DFT results

We ran DFT-PBE on SiGe in Pm (+1% biaxial strain in the (001) plane) and found that its cell length a is 6.924 Å, its b lattice parameter is 4.002 Å, its c-axis lattice parameter is 12.95 Å, its crystallographic density D_x is 3.727 g/cc, its average nearest-neighbor distance is 2.419 Å and its shortest bond length from Si to its first coordination sphere is 2.372 Å.
When Ag3In3SnSb in Pmm2 (+1.2% uniaxial strain along [010]) is calculated with DFT-PBEsol, the cell length a is 4.376 Å, the b lattice parameter is 6.040 Å, the c-axis lattice parameter is 6.985 Å, the crystallographic density D_x is 8.170 g/cc, the average nearest-neighbor distance is 2.896 Å and the shortest bond length from Ag to its first coordination sphere is 2.823 Å.
We ran DFT-PBEsol on Sr3GaNbO7 in I4mm, #107 (-2% biaxial strain in the (001) plane) and found that its cell length a is 3.845 Å, its c-axis lattice parameter is 21.50 Å, its crystallographic density D_x is 5.616 g/cc, its average nearest-neighbor distance is 2.079 Å, its shortest bond length from Ga to its first coordination sphere is 1.922 Å and its longest Ga–neighbour distance in the first coordination sphere is 1.943 Å.
When rubidium tin bromide in Pm-3m, #221 is calculated with DFT-PBE, the cell length a is 5.865 Å, the crystallographic density D_x is 3.654 g/cc and the average nearest-neighbor distance is 3.175 Å.
We ran DFT-PBE on Tb2FeC4 in Ibam, #72 and found that its cell length a is 7.473 Å, its b lattice parameter is 9.711 Å and its c-axis lattice parameter is 5.057 Å.
We ran DFT-PBE on TaNbN2 in P-6m2, #187 and found that its cell length a is 2.972 Å, its c-axis lattice parameter is 11.39 Å, its crystallographic density D_x is 11.51 g/cc and its average nearest-neighbor distance is 2.217 Å.
We ran PBE+D3(BJ) on WSeS in Cm (-1% biaxial strain in the (001) plane) and found that its cell length a is 5.518 Å, its b lattice parameter is 9.550 Å, its c-axis lattice parameter is 6.536 Å, its crystallographic density D_x is 8.853 g/cc, its average nearest-neighbor distance is 2.442 Å and its shortest bond length from S to its first coordination sphere is 2.394 Å.
We ran DFT-r2SCAN on InGaAsSb in Pmm2, #25 (-1.5% biaxial strain in the (010) plane) and found that its cell length a is 4.235 Å, its b lattice parameter is 4.380 Å, its c-axis lattice parameter is 6.061 Å, its crystallographic density D_x is 5.629 g/cc, its average nearest-neighbor distance is 2.572 Å and its shortest bond length from In to its first coordination sphere is 2.645 Å.
When Mn4CP2 in P-62m, #189 is calculated with DFT-PBE, the cell length a is 9.265 Å and the c-axis lattice parameter is 3.073 Å.
When Sr2Hg4CdIn in R-3m, #166 (-0.8% uniaxial strain along [1-100]) is calculated with DFT-PBEsol, the cell length a is 5.194 Å, the c-axis lattice parameter is 25.81 Å, the crystallographic density D_x is 9.900 g/cc, the average nearest-neighbor distance is 3.168 Å, the shortest bond length from In to its first coordination sphere is 3.182 Å and the longest In–neighbour distance in the first coordination sphere is 3.699 Å.
We ran DFT-PBEsol on Sc2GaAlO6 in Cm (+1.2% biaxial strain in the (100) plane) and found that its cell length a is 11.96 Å, its b lattice parameter is 3.198 Å, its c-axis lattice parameter is 5.841 Å, its crystallographic density D_x is 4.227 g/cc, its average nearest-neighbor distance is 1.898 Å and its shortest bond length from O to its first coordination sphere is 1.760 Å.
We ran DFT-PBE on Zn2STe in P-4m2 (-1% biaxial strain in the (001) plane) and found that its cell length a is 4.080 Å, its c-axis lattice parameter is 5.862 Å, its crystallographic density D_x is 4.941 g/cc, its average nearest-neighbor distance is 2.464 Å, its shortest bond length from Zn to its first coordination sphere is 2.413 Å and its longest Zn–neighbour distance in the first coordination sphere is 2.620 Å.
When CrPC in R-3m, #166 (at 2 GPa) is calculated with rev-vdW-DF2, the cell length a is 2.625 Å, the c-axis lattice parameter is 32.08 Å, the crystallographic density D_x is 4.944 g/cc, the average nearest-neighbor distance is 2.057 Å, the shortest bond length from C to its first coordination sphere is 1.577 Å and the longest C–neighbour distance in the first coordination sphere is 1.577 Å.
When BaSrZrTiO6 in Pmm2, #25 is calculated with DFT-r2SCAN, the cell length a is 4.078 Å, the b lattice parameter is 16.10 Å, the c-axis lattice parameter is 4.151 Å, the crystallographic density D_x is 5.604 g/cc, the average nearest-neighbor distance is 2.113 Å and the longest O–neighbour distance in the first coordination sphere is 2.144 Å.
We ran DFT-PBE on Ca2Ni7B3 in P6/mmm and found that its cell length a is 5.052 Å and its c-axis lattice parameter is 12.81 Å.
We ran DFT-PBEsol on MgW in Cmmm (-2% biaxial strain in the (010) plane) and found that its cell length a is 3.288 Å, its b lattice parameter is 4.274 Å, its c-axis lattice parameter is 4.604 Å, its crystallographic density D_x is 10.69 g/cc, its average nearest-neighbor distance is 2.696 Å and its shortest bond length from Mg to its first coordination sphere is 2.696 Å.
We ran DFT-r2SCAN on CaCu5-type SrCu5 in P6/mmm, #191 and found that its cell length a is 5.244 Å, its c-axis lattice parameter is 3.968 Å, its crystallographic density D_x is 7.125 g/cc, its average nearest-neighbor distance is 2.584 Å, its shortest bond length from Cu to its first coordination sphere is 2.495 Å and its longest Cu–neighbour distance in the first coordination sphere is 2.622 Å. When it is measured, a = 5.261, c = 4.058 Å (diffraction).
We ran DFT-PBE on t-zirconia (+1% uniaxial strain along [110]) and found that its cell length a is 3.634 Å, its c-axis lattice parameter is 5.276 Å, its crystallographic density D_x is 5.872 g/cc, its average nearest-neighbor distance is 2.081 Å, its shortest bond length from O to its first coordination sphere is 2.081 Å and its longest O–neighbour distance in the first coordination sphere is 2.081 Å. Measurements on unstrained ZrO2 (P42/nmc) find a = 3.596, c = 5.177 Å (diffraction). Measurements on unstrained ZrO2 (tetragonal, P42/nmc) find a density of 6.1 g/cm³.
When FeCo7 in Cmm2, #35 (-2% uniaxial strain along [010]) is calculated with DFT-PBE, the cell length a is 5.013 Å, the b lattice parameter is 7.968 Å, the c-axis lattice parameter is 4.333 Å, the crystallographic density D_x is 8.989 g/cc, the average nearest-neighbor distance is 2.447 Å and the shortest bond length from Co to its first coordination sphere is 2.437 Å.
We ran DFT-PBEsol on magnesium sulfide in P6_3mc, #186 (started as P63mc) and found that its cell length a is 4.003 Å, its c-axis lattice parameter is 26.02 Å, its crystallographic density D_x is 2.074 g/cc, its average nearest-neighbor distance is 2.446 Å and its minimum pair distance r_min around Mg sites is 2.443 Å. In the lab, MgS (cubic, Fm-3m) shows a density of 2.68 g/cm³ (theoretical density).
We ran DFT-PBE on TmSmNi17 in R3m, #160 and found that its cell length a is 8.266 Å and its c-axis lattice parameter is 12.03 Å.
We ran DFT-PBE on La2Fe3Ge5 in Ibam, #72 and found that its cell length a is 9.905 Å, its b lattice parameter is 12.40 Å and its c-axis lattice parameter is 5.837 Å.
When NbWTe4 in P-6m2, #187 (-0.5% uniaxial strain along [1-100]) is calculated with rev-vdW-DF2, the cell length a is 3.588 Å, the c-axis lattice parameter is 13.91 Å, the crystallographic density D_x is 8.401 g/cc, the average nearest-neighbor distance is 2.767 Å, the shortest bond length from Nb to its first coordination sphere is 2.790 Å and the longest Nb–neighbour distance in the first coordination sphere is 2.793 Å.
When bcc indium is calculated with DFT-PBE, the cell length a is 3.813 Å, the crystallographic density D_x is 6.877 g/cc, the average nearest-neighbor distance is 3.302 Å and the minimum pair distance r_min around In sites is 3.302 Å. When In (distorted ccp, I4/mmm) is measured, the density is 7.31 g/cm³.